First-principles data

antifluorite Li2O, +2.4% biaxial strain in the (111) plane by PET-OMat-S (machine-learned potential) => mean κ_lat (T = 300 K) 13.89 W m⁻¹ K⁻¹, lattice thermal conductivity perpendicular to the c axis at 300 K 12.72 W m⁻¹ K⁻¹, lattice thermal conductivity in the c direction at 300 K 16.23 W m⁻¹ K⁻¹, isotropic average of the lattice thermal conductivity tensor at 300 K in the absence of isotopic disorder 14.20 W m⁻¹ K⁻¹
HfPtSi (space group Pnma) by PET-OMAD-S (machine-learned potential) (remark: without LO-TO splitting) => highest optical phonon frequency at Γ 381 1/cm
rhombohedral Sb, +2% biaxial strain in the (0001) plane by PET-OMAD-S (machine-learned potential) => strain energy 6.229 meV/atom, mean in-plane stress σ∥ (positive = tensile) 1.637 GPa
TaN (space group P-62m) by DFT (PBE) => ΔHf -1.16 eV atom⁻¹ [experimental value: TaN (phase not stated): formation enthalpy = -252.4 kJ/mol (298 K)]
IrRhAl2 (space group P4/mmm), 1 + 1 superlattice by DFT (PBEsol) => density 10.95 g/cm^3, mean NN distance 2.576 angstrom, a 2.980 angstrom, lattice constant c 5.965 angstrom, average distance from Ir to its 8 nearest neighbors 2.592 angstrom, average distance from Rh to its 8 nearest neighbors 2.571 angstrom
ordered Mg0.5Zn0.5O (space group R3m), +1.5% uniaxial strain along [11-20] by DFT (PBEsol) => K0 130 GPa
In2AlN2P (space group I-4m2) by DFT (PBEsol) => V/N 16.1 Å^3/atom
HfTa2C3 (space group P-3m1) by DFT (PBEsol) => lowest optical phonon frequency at Γ (imaginary shown as negative) 108.2 1/cm, ρab (phonon-limited, 300 K) 17.09 micro-ohm cm, phonon resistivity ρph parallel to c at T = 300 K 16.68 micro-ohm cm, total EPC strength λ 0.566, conduction-electron mean free path at 300 K 6.380 nm
rock-salt BaSe by PW91 => computed band gap 2.02 eV [experimental value: band gap = 3.42 eV (NaCl type, single crystal, 2 K, indirect, X conduction band to Γ valence band)]
AlTi (space group P4/nmm), 2 + 2 superlattice by DFT (PBEsol) => electrical resistivity at 300 K 45.5 micro-ohm cm [experimental value: AlTi (P4/mmm): resistivity = 31 μΩ cm (295 K)]
TaSiAs (space group P4/nmm) by DFT (PBEsol) => a 3.478 angstrom, lattice constant c 7.851 angstrom, density 9.927 g/cm^3, mean NN distance 2.595 angstrom [experimental value: a = 3.499, c = 7.857 Å (tetragonal)]
zircon-type LuPO4 (space group I41/amd) by PET-OMAD-S (machine-learned potential) => V/N 11.7 Å^3/atom [experimental value: volume = 11.40 Å³/atom (diffraction)]
MoAg (space group P4/nmm) by AM05 => ΔHf 0.42 eV atom⁻¹
Ti3Sb (space group Pm-3n) by PET-OMAD-S (machine-learned potential) (remark: without LO-TO splitting) => highest optical phonon frequency at Γ 273 1/cm
wurtzite InN (space group P63mc), +1.5% biaxial strain in the (0001) plane by DFT (PBEsol) => θD from the mean sound velocity 375.8 K [experimental value: unstrained InN (wurtzite, P63mc): Debye temperature = 660 K (calorimetric, calorimetry)]
tetragonal BaO2 (space group I4/mmm), at 7.5 GPa by HSE06@PBE => computed band gap 3.86 eV